DFT results

compound  space group  case  functional  remark  result  observed
rhombohedral CrCl3  R-3  -2.25% uniaxial strain along [11-20], other dimensions held  r²SCAN+rVV10  -  magnetic moment 0.8 μB per atom  unstrained CrCl3 (rhombohedral low-temperature phase, R-3): saturation moment per atom 0.75 μB (in a saturating field, 2 K, magnetization)
orthorhombic Hf₂Ti₇  #38  uniaxial strain ε = +2% along [100]  DFT-PBE  -  volume 19 Å³ per atom  -
monoclinic ordered Ga₀.₂₅Al₀.₇₅P₀.₅As₀.₅  #6  -1% isotropic strain within the (001) plane  DFT-PBE  without LO-TO splitting  highest zone-center phonon 427 cm⁻¹  -
tetragonal MnFe₄  #139  -  DFT-PBE  doubtful  magnetic moment 1.3 μB per atom  -
rhombohedral HgIn  #166  -  DFT-PBEsol  -  volume 25 Å³ per atom  volume 24.34 Å³/atom (diffraction)
In3GaTe2Se2  -  sheet  DFT-PBEsol  -  lattice constant a 4.071 Å; lattice constant b 7.031 Å; mean distance to the nearest neighbour 2.632 Å; height between the outermost atoms 5.642 Å; shortest distance from Te to its first shell of neighbours 2.668 Å; longest distance from Te to its first shell of neighbours 2.820 Å  -
trigonal ScInGa₂O₆  #164  +1% isotropic strain within the (0001) plane  DFT-PBEsol  -  calculated band gap 2.0 eV  -
β-tellurium trioxide  -  under 15 GPa pressure  DFT-PBE  -  volume 11 Å³ per atom  TeO3 (R-3c) at ambient pressure: volume 11.27 Å³/atom (diffraction)
rutile (titanium dioxide)  -  +2.25% isotropic strain within the (001) plane  DFT-PBE  -  energy relative to the unstrained cell 10.03 meV/atom; mean in-plane stress, positive in tension 6.802 GPa  -
trigonal WV₃Se₇Te  #156  lattice parameters set to WMo₃Se₇Te values  PBE+D3(BJ)  -  magnetic moment 0.2 μB per atom  -
ZrSnSe4  -  sheet, +1.6% biaxial strain in its plane  PET-OMAD-S (machine-learned potential)  -  energy relative to the unstrained cell 4.374 meV/atom; mean in-plane stress, positive in tension 1.019 N/m  -
In4NSb3  P-4m2  -  r²SCAN+D3(BJ)  -  density of states within about 0.2 eV of the Fermi level 0.145 states/eV per atom  -
CaCl2  P42/mnm  -  DFT-PBEsol  -  calculated smallest direct gap 5.221 eV  CaCl2 (Pnnm): band gap 10.5 eV (single crystal, XPS and quantum yield)
α-Al2O3  R-3c  at 15 GPa  DFT-PBE  -  volume 8 Å³ per atom  Al2O3 (R-3c) at ambient pressure: volume 8.48 Å³/atom (diffraction)
cubic CoV₂  #225  -  SevenNet-0 (machine-learned potential)  without LO-TO splitting  highest zone-center phonon 196 cm⁻¹  -
HfS2  -  sheet  revPBE  -  ionization energy 6.2 eV  -
orthorhombic ordered PbHf₀.₅Ti₀.₅S₃  #25  -  SevenNet-0 (machine-learned potential)  doubtful: it relaxed to a cell whose proportions differ from the given one's by over 8%; without LO-TO splitting  highest zone-center phonon 435 cm⁻¹  -
hexagonal KHfPBr₂  #187  -  PET-MAD-S 1.6 (machine-learned potential)  -  volume 31 Å³ per atom  -
trigonal Sc₅GaN₆  #164  -  DFT-r2SCAN  -  elastic Debye temperature 805.8 K  -
rhombohedral PtFe  #166  -1% isotropic strain within the (0001) plane  DFT-r2SCAN  not the ground state  magnetic moment 0.0 μB per atom  unstrained PtFe (L1_0, P4/mmm): saturation moment per atom 1.7 μB (approximate value, magnetometry)
cubic technetium mononitride (TcN)  #221  -  DFT-PBEsol  -  density of states within about 0.2 eV of the Fermi level 0.657 states/eV per atom  -
hexagonal Mg₁₄AlCd  #187  -  DFT-PBE  -  formation energy 0.0 eV per atom  -
rhombohedral Sn₂PbSi  #160  -  MACE-MPA-0 (machine-learned potential)  -  bulk modulus 39 GPa  -
Ca₂ZnCl₆  -  atomically thin sheet  DFT-PBE  -  electron affinity 3.6 eV  -